Formula  Symmetry  System  Theory  Remark  Result  experiment
GeBrCl4  P-3  gap: HSE06, wavelength: 589, thickness: 500  r2SCAN with independent particles and HSE06's gap, where absorption reaches 1 per μm  by direct transitions alone, 2.17 eV above the indirect gap  photon energy at which the absorption coefficient reaches 1 μm⁻¹ 4.59 eV  -
BaSiF6  R-3m  -  r2SCAN+rVV10  -  cell volume per atom 12.8 Å³ per atom  volume = 13.08 Å³/atom (diffraction)
Nb2BaO3N2  C2/m  -  r2SCAN  -  clamped-ion dielectric permittivity ε(∞) 7.36  -
Ti6AuIn  Pm-3  -  PBEsol  -  enthalpy of formation -0.28 eV per atom  -
Ga2ZnSe4  C2/m  -  r2SCAN  -  effective mass of electrons 0.55 m₀  -
CaSn2B2O6  P-3  -  r2SCAN  -  calculated density 3.81 g/cm3; cohesive energy per atom 5.82 eV per atom  -
IrLi2F  R-3m  -  PBEsol  -  phonon-limited resistivity along the most conductive direction at 300 K 9.58 μΩ-cm; electrical resistivity anisotropy ratio (max/min) 1268.5; ρph(77 K) from Ziman's resistivity formula 2.45 μΩ-cm; temperature coefficient of the phonon-limited resistivity at 300 K 0.36 % per K; electron mean free time in the Drude model at 300 K 10.8 fs; unscreened plasma energy ħω_p calculated with the PBEsol functional 5.62 eV  -
CsCl-type GaIr  Pm-3m  -  r2SCAN  -  calculated density 15.69 g/cm3; cohesive energy per atom 5.41 eV per atom; N(EF) 0.26 per eV per atom  -
GeSb2Se4  R-3m  -  r2SCAN+rVV10  -  calculated E_gap 0.36 eV  -
Th3SiN  Cmcm  -  r2SCAN  -  cell volume per atom 23.4 Å³ per atom  -
GaZnON  P3m1  -  r2SCAN  -  cell volume per atom 11.6 Å³ per atom  -
GaCuNi5Te2  I4mm  -  r2SCAN  -  enthalpy of formation -0.20 eV per atom  -
Li2S  Pnma  -  r2SCAN+rVV10  -  enthalpy of formation -1.46 eV per atom  Li2S (Fm-3m): formation enthalpy = -446.6 kJ/mol (298 K)
Ba3Ti3O12B2  P31m  -  r2SCAN, for one domain at 0 K  -  magnitude of the longitudinal piezoelectric coefficient d33 along c 47.2 pC/N  -
AlSrSiH  P3m1  -  r2SCAN, averaged at 300 K  -  ⟨mh*⟩ 0.69 m₀  -
Ir2MgSc  Fm-3m  -  r2SCAN  -  signed distance to the hull of all other phases (positive above) 10 meV atom⁻¹; N(EF) 0.40 per eV per atom  -
B2 ThTe  -  -  r2SCAN+rVV10  -  total solar absorptance of a smooth, flat surface 50 %; negative of the ratio of the real to the imaginary part of the permittivity at 633 nm 0.00; reflectance at 633 nm 37 %; luminous transmittance in daylight (200 nm film) 0.0 %; 633 nm reflectivity contrast between light polarizations 0 points; median-to-maximum ratio of the plasma frequencies along the three principal axes 1  -
ThBiTe  P4/nmm  -  optB86b-vdW  -  cell volume per atom 31.0 Å³ per atom  -
ZnNi2Sc  Fm-3m  -  r2SCAN  -  cell volume per atom 13.4 Å³ per atom  -
TiGa2Ba3O8  Pc  -  HSE06  -  calculated min. direct gap 3.81 eV  -
BaIn2Br4  C2  -  r2SCAN+rVV10  -  calculated min. direct gap 2.07 eV  -
RbCdCO3F  P-6  -  r2SCAN  -  magnetic moment 0.00 Bohr magnetons per atom  -
PtVMg  F-43m  -  PBE  -  calculated density 7.97 g/cm3; signed distance to the hull of all other phases (positive above) 450 meV atom⁻¹; cohesive energy per atom 4.31 eV per atom; N(EF) 0.84 per eV per atom  -
Th2B  R-3m  -  r2SCAN  -  cell volume per atom 26.5 Å³ per atom  -
Sc2Se3  Fddd  -  r2SCAN  -  magnetic moment 0.00 Bohr magnetons per atom  -
Th2CH3  P-3m1  -  anisotropic Eliashberg theory in PBEsol  -  anisotropic Eliashberg Tc 4.8 K  -
Li2BC  P63/mmc  -  r2SCAN+rVV10  -  magnetic moment 0.00 Bohr magnetons per atom  -
GaS  C2/m  -  r2SCAN+rVV10  without LO-TO splitting  highest phonon wavenumber at q = 0 (without LO–TO splitting) 363 cm⁻¹  GaS (β, P63/mmc): highest zone-centre phonon = 360.7 cm⁻¹ (298 K, A1g mode, Raman)
InCd3Rb2As4  Cm  -  r2SCAN+rVV10  -  enthalpy of formation -0.42 eV per atom  -
Zr2BaSe4  P21/m  -  r2SCAN+rVV10  -  enthalpy of formation -1.80 eV per atom  -
TaNbB4  P6/mmm  -  PBEsol  -  phonon-limited resistivity along the most conductive direction at 300 K 9.14 μΩ-cm; electrical resistivity anisotropy ratio (max/min) 1.02; ρph(77 K) from Ziman's resistivity formula 0.98 μΩ-cm; temperature coefficient of the phonon-limited resistivity at 300 K 0.44 % per K; electron mean free time in the Drude model at 300 K 7.1 fs; unscreened plasma energy ħω_p calculated with the PBEsol functional 8.64 eV  -
Nb6GeSb (321) surface  Pm-3  -  r2SCAN  -  surface energy γ 2.14 J/m^2  -